{"formula": "hcp Ru", "sg": "P63/mmc", "xc": "PBE", "remark": "doubtful: it includes the strain energy of another functional's geometry", "total energy with respect to the face-centered cubic phase [meV/atom]": -110.0}
{"formula": "SiC", "sg": "Cm, #8", "xc": "Tersoff (force field)", "remark": "doubtful: it relaxed to a cell whose proportions differ from the given one's by over 8%", "atomic volume [Å3/atom]": 11, "expt.": "SiC (R3m): volume = 10.33 Å³/atom (diffraction)"}
{"formula": "Mg3Cd", "sg": "Pm-3m", "case": "on the lattice of Mg3Tm", "xc": "r2SCAN+rVV10", "average DOS within approximately ±0.2 eV of the Fermi level [states/eV per atom]": 0.448, "mean Fermi velocity ⟨v_F⟩ [10⁵ m/s]": 11.00, "G_VRH [GPa]": 9.70, "Young's modulus (Voigt–Reuss–Hill average) [GPa]": 24.87, "C11 [GPa]": 29.08, "C12 [GPa]": 14.01}
{"formula": "WTi", "sg": "Cmmm, #65", "xc": "LDA", "average DOS within approximately ±0.2 eV of the Fermi level [states/eV per atom]": 1.310, "mean Fermi velocity ⟨v_F⟩ [10⁵ m/s]": 4.321}
{"formula": "Pb8S6SeTe", "sg": "R-3m, #166", "case": "uniaxially strained by -1.5% along [0001], zero transverse strain", "xc": "WC", "remark": "doubtful: the gap is so narrow that the bands may be inverted", "m_e* [m_e]": 0.12}
{"formula": "Cd4Pb4S7Se", "sg": "Cm, #8", "xc": "LDA", "remark": "doubtful", "direction-averaged hole mass m_h (harmonic mean) [m_e]": 0.513}
{"formula": "Zn9Co2K", "sg": "P6/mmm, #191", "case": "at 6 GPa", "xc": "AM05", "average DOS within approximately ±0.4 eV of the Fermi level [states/eV per atom]": 0.680}
{"formula": "Co2NiSi6", "sg": "I4/mmm", "case": "-0.8% biaxial strain in the (110) plane", "xc": "GFN1-xTB (tight binding)", "atomic volume [Å3/atom]": 14}
{"formula": "TiHfSi2O8", "sg": "I-4m2, #119", "xc": "PBE", "min. optical phonon freq. at Γ (imag. as negative) [1/cm]": 141.0, "mean high-frequency relative permittivity": 4.878}
{"formula": "Zn2Hg3CdS6", "sg": "P3m1, #156", "xc": "PBE", "unit cell dimension a [Å]": 4.091, "unit-cell edge length c [Å]": 20.26, "ρ [g/cc]": 5.866, "avg. NN distance r_NN [Å]": 2.470}
{"formula": "SnBeSe2", "sg": "R-3m", "xc": "PBE", "remark": "doubtful; without LO-TO splitting", "highest phonon wavenumber at q = 0 (without LO–TO splitting) [1/cm]": 398}
{"formula": "rock-salt LuS", "sg": "Fm-3m, #225", "xc": "PET-OMat-S (machine-learned potential)", "atomic volume [Å3/atom]": 19, "expt.": "volume = 19.21 Å³/atom (diffraction)"}
{"formula": "In2Ga5As7", "sg": "Cm", "case": "Cm order with 38% unlike pairs", "xc": "MS2", "remark": "doubtful: it includes the strain energy of another functional's geometry", "enthalpy of formation [eV atom⁻¹]": -0.3}
{"formula": "Ca3Zn2O5", "sg": "R-3m", "xc": "MACE-MPA-0 (machine-learned potential)", "atomic volume [Å3/atom]": 12}
{"formula": "MoW2Ge2Si4", "sg": "C2/m, #12", "xc": "PBEsol", "enthalpy of formation [eV atom⁻¹]": -0.4}
{"formula": "CrKP2O7", "sg": "C2, #5", "xc": "HSE06", "maximum atom-resolved spin moment [μB]": 2.877}
{"formula": "θ-Al2O3", "sg": "C2/m", "case": "+2.4% uniaxial strain along [001]", "xc": "MACE-MPA-0 (machine-learned potential)", "total energy per atom referenced to zero strain [meV/atom]": 4.951, "uniaxial normal stress (compression negative) [GPa]": 6.708}
{"formula": "Ti2CaSrO6", "sg": "Imm2, #44", "xc": "rigid-ion Morse (force field)", "atomic volume [Å3/atom]": 12}
{"formula": "Cs2GeCl6", "sg": "Fm-3m, #225", "xc": "PBE0@PBE", "calculated E_g^dir [eV]": 4.271}
{"formula": "ordered Sn0.2Si0.8C", "sg": "Imm2, #44", "case": "-3% isotropic strain within the (001) plane", "xc": "GFN1-xTB (tight binding)", "calculated E_g^dir [eV]": 1.952}
{"formula": "Bi2Te3", "sg": "R-3m, #166", "case": "+2.4% isotropic strain within the (0001) plane", "xc": "PBE+D3(BJ)", "atomic volume [Å3/atom]": 34, "expt.": "unstrained Bi2Te3 (R-3m): volume = 33.95 Å³/atom (diffraction)"}
{"formula": "Hf3VO8", "sg": "Pmmm", "xc": "PBEsol", "enthalpy of formation [eV atom⁻¹]": -3.2}
{"formula": "NbTiO4", "sg": "P-4m2, #115", "case": "at 1.5 GPa", "xc": "PBEsol", "relative volume variation [%]": -0.881}
{"formula": "In3NPAs", "sg": "P3m1, #156", "xc": "PBE", "atomic volume [Å3/atom]": 24}